DFT results

Task: estimate the r2SCAN result for InGaP2 (space group Amm2).
Answer: electron effective mass m* 0.10 mₑ
When InGaP2 (alloy, F-43m) is measured, the electron mass is 0.092 m_e (film, optically detected cyclotron resonance).

Task: estimate the PBEsol result for a CdZnS2(11-20) slab (space group P3m1) (9.8 Å slab).
Answer: surface energy per unit area 0.35 J/m2

Q: What does PET-MAD-S 1.6 (machine-learned potential) give for IrPtGeSi (space group Pm)?
A: The heat of formation is -0.58 eV per atom.

Q: What does PET-OMat-S (machine-learned potential) give for a neutral Te-on-Se antisite defect (Te_Se) (site 3 of 3) in Ga4TeSe3 (space group P3m1) (supercell size: 32 atoms, reference: pure elements) (remark: doubtful: it includes the strain energy of another functional's geometry)?
A: The formation enthalpy is 0.59 eV.